When MoFe4 [I4/m] is calculated with PBEsol, the formation energy is 0.03 eV/atom.
When Pd2P4S5O7 [No. 1] is calculated with HSE06 (remark: doubtful: the cell and its end members may not have kept one structure), the energy of mixing from PdP2O6 and PdP2S6 in the Pmna structure is 5.852 meV/atom.
When Si5C [No. 119] (pressurized to 5 GPa) is calculated with HSE06, the density of states within about 0.2 eV of the Fermi level is 0.015 states/eV per atom.
When L12 TiPd3 [No. 221] is calculated with r²SCAN, the density of states within about 0.4 eV of the Fermi level is 0.820 states/eV per atom and the highest zone-centre vibration of the computed cell is 250.0 cm⁻¹.
When Na2AgSb [No. 63] is calculated with PET-OMAD-S+D3(BJ) (machine-learned potential), the volume is 23.6 Å³/atom. Experimentally, it has a volume of 26.50 Å³/atom (diffraction).
We ran HSE12s on lithium niobate-type zinc metagermanate (sheared by +3.6% between the [1-100] and [11-20] axes) and found that its theoretical band gap is 4.12 eV.
When MgCu2SiSeTe3 [Cm] (+0.75% biaxial strain in the (001) plane) is calculated with HSE06, the volume is 26.6 Å³/atom.
We ran PET-OMat-S (machine-learned potential) on Co4Zn [No. 87] (remark: without LO-TO splitting) and found that its highest zone-center phonon frequency is 251 cm-1.
When Sc2CrAuC [No. 123] (pressurized to 4 GPa) is calculated with HSE12s, the theoretical band gap is 0.00 eV.
When Sn3GeS2Se6 [P3m1] (+1.6% biaxial strain in the (0001) plane) is calculated with MACE-MPA-0+D3(BJ) (machine-learned potential), the volume is 24.3 Å³/atom.
We ran HSE06 on VWRhPt [No. 47] (sheared by +4.5% between the [100] and [001] axes) (remark: without LO-TO splitting) and found that its highest zone-center phonon frequency is 260 cm-1.
We ran LDA on In2BiSbS2 [No. 8] (-1% [010] uniaxial strain) and found that its theoretical smallest direct gap is 0.784 eV.